Calculated properties

formula, symmetry, system, functional, cell volume per atom [Å^3/atom], observed
ClLiNa₂O, P4/mmm, -, MS0, 15.2, -
MgPb3Sn2Te6, C2/m, -, GGA-PBEsol, 31.4, -
Al₄Co₃Pt, P4/mmm, -, DFT-LDA, 11.8, -
Ba₂O₃Sc, Immm, uniaxially strained by +0.75% along [001], r2SCAN+SOC, 18.5, -
AlMoTaTi₃, I4/mmm, -, r2SCAN meta-GGA, 16.5, -
IrMo₇, Pm3̄, -, LAK, 16.2, -
SiTi₆Zn, P6̄m2, -, r2SCAN+SOC, 15.7, -
delta-AuSn, -, -, HSE06 hybrid DFT, 23.0, volume 22.35 Å³/atom (diffraction)
As₂Ga₃P₂Sb, P3m1, pressurized to 4 GPa, r2SCAN meta-GGA, 22.7, -
Ag₂In₂La, Fmmm, -, HSE06 hybrid DFT, 24.9, -
Cd₂Mg₂O₅Zn, Imm2, -, DFT-LDA, 13.2, -
FeNi₆Sb, Cmmm, -, GGA-PBEsol, 11.5, -